r2SCAN+U predicts that ferric niobate (P2/c) has a shear modulus G of 45.3 GPa and a modulus of elasticity in tension of 125 GPa.

Experimentally, MgV2O6 (C2/m) has a volume of 11.28 Å³/atom (diffraction). r²SCAN predicts that magnesium metavanadate (C2/c) has a V/N of 13.5 Å³/atom.

r2SCAN+U predicts that C2 Fe1 Na2 O6 (P-1) has a V/N of 10.6 Å³/atom.

r2SCAN+U predicts that F7 Fe2 (P2_1) has a V/N of 12.7 Å³/atom.

r²SCAN gives Bi1 O6 Ra2 Sc1 (Fm-3m) a density of 8.74 g/cc, a formation energy ΔE_cp relative to the most competing phases of -95 meV per atom and a cohesive energy E_c of 5.23 eV/atom.

Experimentally, TiOCl (orthorhombic FeOCl type, Pmmn) has a band gap of 2.0 eV (optical spectroscopy). PBEsol+DMFT at 600 K with U = 6 eV, paramagnetic predicts that titanium(III) oxide chloride (Pmmn) (u: 6.0, double counting: following, kelvin: 600) has a theoretical paramagnetic-phase band gap from dynamical mean-field theory of 1.0 eV, a largest long-time local moment (z component, paramagnetic DMFT) of 1.0 Bohr magnetons and a maximum DMFT instantaneous local moment √⟨m_z²⟩ of 1.34 Bohr magnetons.

r²SCAN predicts that NaInSn2 (C2221) has a density of 5.15 g/cc, a formation energy ΔE_cp relative to the most competing phases of 7 meV per atom and a cohesive energy E_c of 2.71 eV/atom.

r2SCAN+D4 gives S1 Te1 Zr1 (P3m1) a V/N of 27.4 Å³/atom.

r²SCAN gives NaBiTi2O6 (I4mm) a magnetization M of 0.00 μB per atom.

r²SCAN predicts that As1 B1 O3 (Pc) has a density of 3.08 g/cc, a formation energy ΔE_cp relative to the most competing phases of 52 meV per atom and a cohesive energy E_c of 5.37 eV/atom.

r²SCAN predicts that Li1 Mn1 Si1 (P4/nmm) (remark: the magnetic order is undecided) has a magnetization M of 0.00 μB per atom.

r2SCAN+U predicts that Cd1 Ni3 O6 (R3) has a largest atomic magnetic moment of 1.60 Bohr magnetons, a volume magnetization μ_0M of 0.23 T and an energy of the lowest non-ferromagnetic order relative to the ferromagnetic state of 9 meV per magnetic atom.

r2SCAN+U predicts that RbMgVCl6 (P312) has a largest atomic magnetic moment of 1.76 Bohr magnetons, a volume magnetization μ_0M of 0.09 T and an energy of the lowest non-ferromagnetic order relative to the ferromagnetic state of 0.0 meV per magnetic atom.

r²SCAN gives Be1 F6 Mn1 Rb2 (Fm-3m) a V/N of 12.7 Å³/atom.

DD-r2SCANH with spin-orbit coupling predicts that Al1 Cu1 N3 P1 (C222_1) has a theoretical bandgap energy of 3.47 eV.

r²SCAN gives Ru1 Zn3 (Pm-3m) an E_f of -0.17 eV/atom.

Experiment gives SrO (Fm-3m) a volume of 14.99 Å³/atom (diffraction). r²SCAN gives B2 strontium monoxide a V/N of 14.9 Å³/atom.

GGA-PBE gives Cu1 Mg1 Pt2 (Fm-3m) an E_f of -0.49 eV/atom.

r²SCAN gives Ba1 In2 Pt1 (Cmcm) a shear modulus G of 25 GPa and a modulus of elasticity in tension of 64 GPa.

HSE gives Ag2 Si1 Sr1 Te4 (I-42m) a magnetization M of 0.00 μB per atom.

r²SCAN gives Bi1 O4 Ra2 (I4/mmm) a density of 8.92 g/cc, a formation energy ΔE_cp relative to the most competing phases of -12 meV per atom, a cohesive energy E_c of 4.50 eV/atom and a density of states at the Fermi energy of 0.11 per eV per atom.

r²SCAN predicts that As1 C1 Y2 (I-42d) has an E_f of -1.04 eV/atom.

r²SCAN gives LaAcGa2O6 (R32) an E_f of -2.96 eV/atom.

PBEsol against the same mixture predicts that ThRu3Si2 (P6/mmm) (compare: mixture) has a ΔE vs. competing-phase mixture (PBEsol) of 47 meV per atom.